Computed values

When Cr₂Te₂IBr in No. 25 is calculated with r2SCAN+rVV10, the states at Fermi level with spin-orbit coupling is 0.18 per eV per atom. We ran r²SCAN on the (100) facet of cubic Laves phase ScCo₂ (half a layer of Co termination above Sc) and found that its tensile surface stress averaged over directions is 2.7 N/m. We ran r2SCAN on a learned potential's paths on Ba diffusing interstitially in Ba₄Zr₃TiO₁₂ in No. 107 (ion charge: 2, path: the easiest that leads in all three directions) and found that its migration barrier in all three directions is 0.42 eV. We ran r2SCAN+rVV10 on SrCaNiGa in No. 160 and found that its nearest neighbours (Ni–Ga) is 2.41 Å, its nearest neighbours (Ca–Ga) is 3.05 Å and its nearest neighbours (Sr–Ni) is 3.20 Å. We ran r2SCAN with HSE06 band edges on Li on Ca's site in NaCa2Si3O8(OH) in P-1 (site 2i at 0.36 0.42 0.15, in the growth that favours it most) (remark: further charges may be stable) and found that its formation energy with Fermi level at valence band top (charge 0) is 1.55 eV and its formation energy with Fermi level at valence band top (charge -1) is 3.69 eV. We ran r2SCAN with HSE06 band edges on P on Ge's site in zinc-blende GeSi in F-43m (remark: further charges may be stable) and found that its transition level above valence band (+1/0) is 1.03 eV and its transition level below conduction band (+1/0) is 0.07 eV. We ran r²SCAN on the (001) facet of CsNaMoO₄·2H₂O in No. 19 (Na termination above O) and found that its outer atoms move out from slab middle (Na) is -0.47 Å. We ran r²SCAN on a chemically disordered alloy of Ta₂Ni₀.₇₅Si₀.₂₅ in No. 140 and found that its mixing energy is -17.4 meV/atom, its interaction parameter is -0.278 eV per shared site, its density is 14.65 g/cm³ and its volume above Vegard's law is 0.1 %. When a neutral Nb vacancy in HfNbO4 in P21/c (Nb-rich) is calculated with r²SCAN, the formation energy is 1.01 eV. When a dilute W impurity in WC-type TaN is calculated with r²SCAN (remark: it replaces Ta; with a chemical potential of -1.59 eV for the replaced atom), the heat of solution from its element is 0.27 eV. When the (102) surface of Ru2Sn3 in P-4c2 (ending in Sn over Sn and Sn and, on the other side, ending in Sn over Sn and 2 Ru) is calculated with r²SCAN, the mean surface energy is 1.31 J/m² and the mean tensile surface stress averaged over directions is 1.5 N/m. We ran r²SCAN on the (112) facet of scheelite-type SrMoO₄ (O termination above O) and found that its surface energy is 0.60 J/m2. We ran r²SCAN on the (11-20) facet of La₃AgGeS₇ in No. 173 (La termination above S, from the bulk band edges) and found that its electron affinity is 2.16 eV. When the (10-11) facet of Ba₁₀Al₃Ge₇ in No. 193 (Ba termination above AlGe and Ba) is calculated with r²SCAN, the surface energy is 0.68 J/m2. When Mg vacancy in Mg2SiO4 in P-3m1 (site 3f at 0.5 0 0.5) is calculated with r2SCAN with HSE06 band edges, the zero phonon line (electron capture at charge -1) is 3.82 eV, the relaxation energy (electron capture at charge -1) is 1.36 eV, the mean phonon energy (electron capture at charge -1) is 79 meV, the lower bound on the Huang Rhys factor (electron capture at charge -1) is 17.2, the classical barrier to nonradiative capture (electron capture at charge -1) is 1.11 eV and the emission peak if radiative (electron capture at charge -1) is 2.46 eV. When a Mg dopant on a Ho site (Mg_Ho) in Ho₂Si₄CN₆ in No. 14 (Wyck. 4e, frac. coords [0.17, 0.07, 0.91]) is calculated with r2SCAN with HSE06 band edges (remark: further charges may be stable), the zero phonon line (electron capture at charge 0) is 3.62 eV, the relaxation energy (electron capture at charge 0) is 0.77 eV, the mean phonon energy (electron capture at charge 0) is 67 meV, the classical barrier to nonradiative capture (electron capture at charge 0) is 2.61 eV, the emission peak if radiative (electron capture at charge 0) is 2.84 eV and the emission width at 300 K (electron capture at charge 0) is 0.58 eV. When Al on Zn's site in zinc-blende ZnSe in F-43m is calculated with HSE, the transition level above valence band (+1/0) is 2.40 eV and the transition level below conduction band (+1/0) is 0.02 eV. Experiment gives ZnSe (F-43m) a defect level below the conduction band of 26.3 meV, or 0.0263 eV (for Al, shallow donor) and a defect level below the conduction band of 25.7 meV (for Al, donor, Zn site). We ran r2SCAN+U+rVV10 on Cd₃MnCl₈ in No. 166 and found that its volume is 24.2 Å³/atom. When a dilute Mn impurity in A7 Sb is calculated with r2SCAN+rVV10 (remark: it replaces Sb), the heat of solution from its element is 0.57 eV, the heat of solution at saturation is 1.05 eV, the change of volume is -15.8 Å³ per solute atom and the solute moment is 4.3 μB. We ran r2SCAN with HSE06 band edges on Mn on Cu's site in chalcopyrite CuInS2 in I-42d (remark: further charges may be stable) and found that its unpaired electrons (charge +1) is 5. We ran r2SCAN+rVV10 with HSE06 band edges on a Ba monovacancy (V_Ba) in Ba₂In₅P₅ in No. 62 (4c site (0.04, 0.25, 0.63), most favorable growth conditions for this defect) (remark: further charges may be stable) and found that its formation energy with Fermi level at valence band top (charge -2) is 1.54 eV. When Pr on the Ho site (Pr_Ho) in PrHo₃S₆ in No. 11 (Wyck. 2e, frac. coords 0.68 0.25 0.0, defect's lowest-energy growth limit) is calculated with r2SCAN with HSE06 band edges, the formation energy with Fermi level at valence band top (charge +2) is 0.52 eV and the formation energy with Fermi level at valence band top (charge 0) is -0.02 eV. We ran r2SCAN+rVV10 on a self-trapped hole (STH) in SiS2-type BeCl₂ and found that its trapping energy is 0.55 eV, its level above valence band is 1.93 eV and its distortion energy is 1.38 eV. We ran r2SCAN+rVV10 on GeSb6Te10 in R-3m and found that its states at Fermi level with spin-orbit coupling is 0.005 per eV per atom. We ran r2SCAN+rVV10 with HSE06 band edges on a F dopant on a Te site (F_Te) in HgCdTe₂ in No. 31 (position 2a, x/a = 0, y/b = 0.42, z/c = 0.87) and found that its transition level above valence band (+1/-1) is 0.54 eV and its transition level below conduction band (+1/-1) is 0.18 eV. When 1T-ZrTe₂ is calculated with r2SCAN+rVV10, the formation energy is -1.06 eV/atom. In the lab, it shows a formation enthalpy of -294.1 kJ/mol (powder, 298.15 K, fluorine combustion calorimetry). We ran r2SCAN+U on the (010) facet of MnV₂O₆ in No. 15 (2 O termination above MnV₂, from the bulk band edges) and found that its electron affinity is 5.62 eV. We ran r²SCAN on a neutral B monovacancy (V_B) in Nb₅B₆ in No. 65 (4j, frac. coords. 0 0.46 0.5, μ_B at the B-rich limit) and found that its formation energy is 1.53 eV. We ran r²SCAN on the (001) facet of ZnSnP₂ in No. 115 (half a layer of Zn termination above P) and found that its tensile surface stress averaged over directions is 0.1 N/m. We ran r²SCAN on a chemically disordered alloy of Cu₂Hg₀.₂₅Mn₀.₇₅SiSe₄ in No. 31 and found that its mean sizes of spin moments in atomic spheres (Mn) is 4.27 μB. When the (110) facet of Cu3Au-type Pt₃Zn (half a layer of Pt termination above PtZn) is calculated with r²SCAN, the surface energy is 1.77 J/m2. When a neutral O monovacancy (V_O) in Li₄Ta₃NbO₁₂ in No. 146 (9b site (0.05, 0.34, 0.61), under O-rich conditions) is calculated with r²SCAN, the formation energy is 6.65 eV.